Computed values

Sr2PdZnSi6 in Cm, at 10 GPa | PBE | atomic volume: 17.2 Å³ per atom
ordered PtGe0.25Si0.75 in Pm, no. 6, uniaxial [100] strain of -2.4% | PBEsol | atomic volume: 15.1 Å³ per atom
VNb3O8 in P2/m, no. 10, (001) biaxial strain, ε = -1.5% | SevenNet-0 (machine-learned potential) | atomic volume: 12.2 Å³ per atom
alpha-Ga4GeO8 in C2/m, +2% biaxial strain in the (010) plane | GFN1-xTB (tight binding) | atomic volume: 11.8 Å³ per atom; vs measured: unstrained Ga4GeO8 (C2/m): volume = 10.84 Å³/atom (diffraction)
ordered Sn0.75Si0.25O2 in R-3, no. 148, (10-10) biaxial strain, ε = -1.5% | rigid-ion Morse (force field) | atomic volume: 10.1 Å³ per atom
Hf2CN in R-3m, +1.5% uniaxial strain along [0001] | SevenNet-l3i5 (machine-learned potential) | atomic volume: 12.2 Å³ per atom
cubic PbCsF3 in Pm-3m, no. 221, pressure: 2 GPa | PBE+D3(BJ) | atomic volume: 22.0 Å³ per atom; vs measured: PbCsF3 (Pm-3m) at ambient pressure: volume = 22.12 Å³/atom (diffraction)
ordered CdS0.5Se0.5 in R3m, no. 160, (0001) biaxial strain, ε = +3% | PBEsol | atomic volume: 27.1 Å³ per atom
Co3Ti3Ge2Si in P-6, no. 174 | MACE-MPA-0 (machine-learned potential) | atomic volume: 13.5 Å³ per atom
TaWS2Se2 in P-6m2, +1.6% uniaxial strain along [11-20] | PBE+D3(BJ) | atomic volume: 19.5 Å³ per atom
GeSiCSn in P3m1, +0.8% biaxial strain in the (0001) plane | PET-MAD-S 1.6 (machine-learned potential) | atomic volume: 18.7 Å³ per atom
FeSi-type RuSi in P213 | r2SCAN | atomic volume: 13.0 Å³ per atom
ZrHf2GeO8 in P2/m, no. 10 | PBEsol | atomic volume: 11.7 Å³ per atom
GaIn2N3 in Cm, no. 8, uniaxial [001] strain of +1.2% | PBE | atomic volume: 14.6 Å³ per atom
ordered Si0.25Ge0.75 in P3m1, no. 156 | MACE-MPA-0 (machine-learned potential) | atomic volume: 22.6 Å³ per atom
SiSn in P63mc, -0.5% biaxial strain in the (0001) plane | TPSS | atomic volume: 27.5 Å³ per atom
Hf4CN3 in Cmmm | PBE | atomic volume: 12.0 Å³ per atom
ordered Cs0.5Rb0.5Fe2As2 in C2/m, no. 12, without spin polarization | PBEsol | atomic volume: 20.5 Å³ per atom
Cu2NiIr2Ru3 in C222, no. 21 | PET-OMat-S (machine-learned potential) | atomic volume: 13.2 Å³ per atom
Ru5CoLu2B4 in Cmmm, no. 65, (010) biaxial strain, ε = -1% | PET-OMAD-S (machine-learned potential) | atomic volume: 12.2 Å³ per atom
Al2GaP3 in I-4m2, no. 119 | LDA | atomic volume: 19.9 Å³ per atom
Sc2O3 in R3m, no. 160, uniaxial [11-20] strain of -1.2% | CHGNet 0.3.0 (machine-learned potential) | atomic volume: 12.5 Å³ per atom; vs measured: unstrained Sc2O3 (Ia-3): volume = 11.80 Å³/atom (diffraction)
Sb2OSe2 in P4/nmm, no. 129, uniaxial [100] strain of -1% | PBE+D4 | atomic volume: 22.1 Å³ per atom
Nb5Ta2C7 in C2/m, no. 12, C2/m site ordering, fraction of unlike pairs = 33% | PBEsol | atomic volume: 11.0 Å³ per atom
ordered CoGe0.25Si0.75 in R3, no. 146 | GFN1-xTB (tight binding) | atomic volume: 11.6 Å³ per atom
Ta3Ag3Sn2 in P4mm | LDA | atomic volume: 17.6 Å³ per atom
Bi2AuAgK4 in C2/m, no. 12 | PBEsol | atomic volume: 34.4 Å³ per atom
tetrataenite (NiFe), (001) biaxial strain, ε = -2% | PET-OMat-S (machine-learned potential) | atomic volume: 11.0 Å³ per atom; vs measured: unstrained NiFe (P4/mmm): volume = 11.49 Å³/atom (diffraction)
ScCoB4 in Pbam | PBE | atomic volume: 8.7 Å³ per atom
NiCdSeTe in R3m, no. 160 | PET-OMat-S (machine-learned potential) | atomic volume: 25.7 Å³ per atom
In3AsSb2 in Imm2, no. 44 | PBEsol | atomic volume: 32.4 Å³ per atom
Ti2NbZrO8 in C222, no. 21, (010) biaxial strain, ε = +1.6% | PBE | atomic volume: 13.0 Å³ per atom